DFT results

Crystal, Space group, experiment, Functional, Remark, Result
orthorhombic NaMnO2, -, "NaMnO2 (C2/m): ordered moment 2.92 μB (for Mn, neutron powder diffraction)", DFT (PBE), -, largest site-resolved magnetic moment 3.05 Bohr magnetons; magnetization 0.00 T; min(E_non-FM) − EFM -151 meV per magnetic atom
Rh3Sn, Pm-3m, -, r2SCAN meta-GGA, -, magnetization M 0.00 μB per atom
LaYNiO4, Cmc21, -, r2SCAN meta-GGA, -, atomic volume 12.9 A^3/atom
Sr3SnRuO7, I4mm, -, r2SCAN meta-GGA, -, density 6.03 g cm⁻³; decomposition energy ΔEd (compound minus competing phases) 32 meV/atom; crystal binding energy relative to isolated atoms 5.28 eV/atom; N(EF) 0.18 per eV per atom
Eu3Cu2P2N, R-3m, -, DFT (PBE), -, magnetization M 2.52 μB per atom
Y2TaReN6, Pc, -, r2SCAN meta-GGA, -, density 8.62 g cm⁻³; decomposition energy ΔEd (compound minus competing phases) 15 meV/atom; crystal binding energy relative to isolated atoms 6.42 eV/atom
LiBeGe, P-6m2, -, r2SCAN meta-GGA, -, density 3.67 g cm⁻³; decomposition energy ΔEd (compound minus competing phases) 70 meV/atom; crystal binding energy relative to isolated atoms 3.22 eV/atom; N(EF) 0.18 per eV per atom
NaFe(BF4)F2, P2/c, -, r2SCAN meta-GGA, -, formation enthalpy -2.83 eV/atom
K2Cr5O12, F-43m, -, r2SCAN meta-GGA, -, largest site-resolved magnetic moment 2.21 Bohr magnetons; magnetization 0.00 T; min(E_non-FM) − EFM -22.9 meV per magnetic atom
K2Fe3O6, P-1, -, r²SCAN+U, -, atomic volume 13.3 A^3/atom
Si3CON2, Pmc21, -, r2SCAN meta-GGA, -, modulus of rigidity 108 GPa; Young modulus 261 GPa
Heusler Au2ZrIn, Fm-3m, -, the RPA on formation and cohesion (on PBEsol's orbitals), from hcp Zr and fcc In, RPA energy of formation ΔEf -0.52 eV/atom
GdTi6Sn4, R-3m, -, r2SCAN meta-GGA, -, modulus of rigidity 56 GPa; Young modulus 141 GPa
Cs2AuBr, P4/mmm, -, G0W0 with spin-orbit coupling, -, calculated E_gap 4.03 eV
Zr2MoB2, P4/mbm, -, r2SCAN meta-GGA, -, density 7.25 g cm⁻³; decomposition energy ΔEd (compound minus competing phases) 70 meV/atom; crystal binding energy relative to isolated atoms 6.49 eV/atom; N(EF) 0.52 per eV per atom
MoSCl, F-43m, -, HSE06+D3, -, formation enthalpy -1.03 eV/atom